| Crystal | Space group | System | Functional | Remark | Result | measured |
|---|---|---|---|---|---|---|
| ReSnSe4 | P3m1, trigonal | at 1 GPa | rev-vdW-DF2 | - | unit-cell parameter a 3.675 Å; c-axis lattice parameter 11.75 Å; ρ_calc 7.500 g/cm3; mean nearest-neighbour distance 2.625 Å; shortest bond length from Sn to its first coordination sphere 2.690 Å; longest Sn–neighbour distance in the first coordination sphere 2.697 Å | - |
| ordered MoSe0.5S1.5 | - | two-dimensional structure | HSE06@PBE | - | calculated bandgap 2.10 eV | - |
| hcp Tc | P63/mmc | +2.4% uniaxial strain along [1-100] | PBEsol | - | lowest zone-center optical phonon frequency (negative if imaginary) 80.11 cm^-1 | - |
| ordered Nb0.25Ta0.75Si | Pmmm, orthorhombic | - | PBEsol | - | electronic density of states near the Fermi level (within about 0.2 eV) 0.412 states/eV per atom | - |
| Sr2HfTiO6 | P4/mmm | - | PBEsol | - | unit-cell parameter a 4.016 Å; c-axis lattice parameter 7.962 Å; ρ_calc 6.433 g/cm3; mean nearest-neighbour distance 2.129 Å | - |
| Ni2Pt2GeSi3 | P4mm, tetragonal | -2% biaxial strain in the (001) plane | r²SCAN | - | electronic density of states near the Fermi level (within about 0.2 eV) 0.283 states/eV per atom | - |
| CuPt-ordered GaAs0.5Sb0.5 | - | - | PBEsol | - | density of states at the Fermi energy 0.018 states/eV per atom | - |
| ZrNi3Cs2F12 | R-3m, rhombohedral | - | PET-OMat-S (machine-learned potential) | - | Hill shear modulus 25.18 GPa; Young's modulus E in the Hill approximation 63.34 GPa; C11 85.07 GPa; C12 31.88 GPa; C13 23.40 GPa; C33 68.33 GPa | - |
| Ti2SnBaO6 | Pmm2, orthorhombic | - | SevenNet-0 (machine-learned potential) | - | average volume per atom 13.4 A^3/atom | - |
| Mo5B6 | Cmmm, orthorhombic | +2% biaxial strain in the (010) plane | PBEsol | - | calculated bandgap 0.00 eV | - |
| rock salt lithium bromide | - | - | PBE | - | calculated Eg (direct) 5.046 eV | band gap = 7.6 eV |
| Ge3Si | P-3m1 | -1% biaxial strain in the (11-20) plane | PET-OMAD-S (machine-learned potential) | - | lowest zone-center optical phonon frequency (negative if imaginary) 49.91 cm^-1 | - |
| Nb2W2As3P5 | Cm | -1% uniaxial strain along [010] | r²SCAN | - | longest W–neighbour distance in the first coordination sphere 2.976 Å; mean lateral strain ε_lat 0.209 % | - |
| GeO2 | C2/c | +1.6% biaxial strain in the (001) plane | PBE | - | conduction-band effective mass 0.48 mₑ | - |
| CuAl3 | R-3m | - | AM05 | - | electronic density of states near the Fermi level (within about 0.2 eV) 0.413 states/eV per atom; avg. Fermi velocity vF 9.208 10⁵ m/s | - |
| GeSiS4 | I-4 | +3.6% uniaxial strain along [110] | HSE06 | - | calculated Eg (direct) 3.691 eV | - |
| orthorhombic BTO | - | - | PBE | doubtful | reciprocal of the direction-averaged inverse hole effective mass 1.224 mₑ | - |
| InScGa2N4 | R3m, rhombohedral | - | PBEsol | - | ρ_calc 6.913 g/cm3; mean nearest-neighbour distance 2.182 Å; unit-cell parameter a 3.124 Å; c-axis lattice parameter 30.29 Å; mean bond length between the Ga site and its 6 nearest neighbours 2.160 Å | - |
| ordered Mg0.25Zn0.75O | Amm2, orthorhombic | -2% uniaxial strain along [100] | PET-OMAD-S (machine-learned potential) | - | elastic strain energy 1.898 meV/atom; axial stress under uniaxial loading (tensile positive) -2.453 GPa | - |
| AlNiCoTi | P4mm, tetragonal | - | PET-OMat-S (machine-learned potential) | - | formation energy -0.52 eV/atom | - |
| CuH4NiO4 | P-1, triclinic | - | r²SCAN+rVV10 | - | largest atomic spin magnetic moment 1.688 Bohr magnetons | - |
| Al11CoMg17 | Cm, monoclinic | - | PBE | - | average volume per atom 19.6 A^3/atom | - |
| TaSiC2 | P3m1 | - | PET-MAD-S 1.6 (machine-learned potential) | without LO-TO splitting | top zone-centre optical mode 775 cm^-1 | - |
| NbGaPb2O6 | P4/mmm, tetragonal | -0.5% biaxial strain in the (100) plane | MACE-MPA-0 (machine-learned potential) | - | elastic strain energy 0.600 meV/atom; mean biaxial stress (tension positive) -1.468 GPa | - |